With DFT (r2SCAN), we obtain for the (11-20) surface of Sr9Ca17SnO27 in R3m a surface energy of 1.04 J m-2.

With DFT (r2SCAN), we obtain for Au3CsSi2 in Pmmn a net magnetic moment μ of 0.00 μB/atom.

Calculations on magnesium thioaluminate in Pnma with GW (G₀W₀@r2SCAN) yield a theoretical electronic band gap of 4.84 eV. Experiment gives it an optical gap of 4.33 eV (at 13 K, by optical absorption, on a single crystal).

Calculations on Mo32C15 in P2 (no spin) with DFT (r2SCAN) yield a theoretical electronic band gap of 0.00 eV.

Calculations on WVZr in Imma with a learned potential, on slabs that it relaxed and DFT didn't yield a ⟨γ⟩_Wulff (MLIP-relaxed slabs, not DFT-relaxed) of 2.924 J m-2, a surface area share of the dominant form in the equilibrium morphology (slabs relaxed by ML potential, not DFT) of 19 %, an equilibrium crystal shape (ECS) flatness (slabs relaxed by ML potential, not DFT) of 1, an elongation of the Wulff construction from slabs optimized with a machine learning interatomic potential but not with DFT of 1.02 and a sphericity of the equilibrium crystal shape from slabs relaxed with a machine-learning potential rather than DFT of 0.98.

With hybrid DFT (HSE06), we obtain for Sr2La2O5 in Cmce a theoretical min. direct gap of 4.95 eV, a theoretical E_g (with SOC) of 4.91 eV, a crystal density of 6.20 g/cm^3 and an energy relative to competing phases of 84 meV atom⁻¹.

With DFT (r2SCAN), we obtain for Dy11S16 in P2_12_12 a ΔE_f of -2.36 eV per atom.

With hybrid DFT (HSE06), we obtain for wolframite indium tantalate in P2/c a minimum direct CB1–CB2 splitting near the CBM (HSE06, up to 5 eV) of 0.13 eV.

With r2SCAN, averaged at 300 K, over all directions, we obtain for ilmenite-type sodium bismuthate an avg. m_h* of 12.62 m_0.

Calculations on SnCaGeO5 in C2/c with r2SCAN+U, scaled to measurement (remark: relaxed in a mixed state, so perhaps too high) yield an E_em(Mn²⁺) from r²SCAN+U of 2.21 eV.

With DD-r2SCANH with spin-orbit coupling, we obtain for SnBa3P3 in P2_1/c a minimum direct energy gap less the fundamental gap with the dielectric-dependent hybrid DD-r²SCANH of 0.03 eV.

Calculations on Pd16MoSi15 in Cm with DFT (r2SCAN) yield a crystal density of 7.78 g/cm^3, an energy relative to competing phases of 138 meV atom⁻¹, a cohesion energy of 4.83 eV per atom and a D(E_F) of 0.30 per eV per atom.

Calculations on Ba4RbSb3O in I4/mcm with r2SCAN+rVV10 yield a V/N of 36.7 Å^3/atom.

With GW (G₀W₀@HSE06), we obtain for SnGaBa2N in P2_1/m (start: HSE06) a theoretical electronic band gap of 0.30 eV.

With hybrid DFT (HSE06), we obtain for hexagonal sodium phosphide in P6_3/mmc a theoretical electronic band gap of 1.15 eV.

With hybrid DFT (HSE06), we obtain for Cd2OS in I-42d a theoretical min. direct gap of 1.34 eV.

Calculations on SiPN3 in Cc with DFT (r2SCAN) yield a ΔE_f of -0.81 eV per atom.

With r2SCAN+rVV10, we obtain for RbTiSe2 in R-3m a shear modulus of 30 GPa and an E-modulus of 75 GPa.

Calculations on MoIr3Cs12F28 in Immm with DFT (r2SCAN) (remark: the magnetic order is undecided) yield a largest atomic magnetic moment of 0.88 μB, a saturation magnetisation μ_0M_s of 0.00 T and an energetic preference for ferromagnetism over the lowest-lying alternative ordering of -3 meV per magnetic atom.

With DFT (r2SCAN), we obtain for α-quartz-type gallium arsenate an electronic contribution to the dielectric constant from r2SCAN of 2.93.

Calculations on the (116) surface of chalcopyrite ZnSnAs2 in I-42d with DFT (r2SCAN) yield a surface energy of 0.74 J m-2.

Calculations on orthorhombic lead fluoride (start: r²SCAN) with G₀W₀@r2SCAN yield a lowest direct r2SCAN+G0W0 bandgap of 7.10 eV and a ΔE_g (direct minus fundamental, G0W0 from r²SCAN) of 0.26 eV. In the lab, PbF2 (Fm-3m) shows a band gap of 5.84 eV (298 K, reflectance).

With DFT (r2SCAN), we obtain for Sc6Ni2Ge in Immm a mean energy for a set of vacant lattice sites of 1.10 eV.

With r2SCAN+rVV10, we obtain for PbZr2N in P6_3/mmc a ΔE_f of -1.16 eV per atom.

Calculations on the (1 1 0) IrLa16Si11 surface in P-4 with DFT (r2SCAN) yield a surface energy of 1.02 J m-2.

Calculations on the (1 0 0) beryllium sulfate surface in I-4 with DFT (r2SCAN) yield an E_ads of NH3 (r2SCAN) of -1.69 eV.

Calculations on the (1 0 1) CdMg2Se3 surface in Cc with r2SCAN+rVV10 yield a surface energy of 0.58 J m-2.

Calculations on the (1 1 1) Bi7Ni8CrY8 surface in F-43m with DFT (r2SCAN) yield a surface energy of 1.31 J m-2.

With r2SCAN+rVV10, we obtain for TaCd7Sn8Sb8As8 in P1 a theoretical electronic band gap of 0.00 eV.

Calculations on Ta3ZrSi4 in Pm-3m (no spin) with DFT (r2SCAN) yield a V/N of 17.4 Å^3/atom.

Calculations on the (10-11) SnRu3Hf3As2 surface in P-62m with DFT (r2SCAN) yield a work function φ of 4.12 eV.

Calculations on the (1 0 3) Sr2Na3SbO6 surface in Fddd with DFT (r2SCAN) yield an IP of 4.13 eV.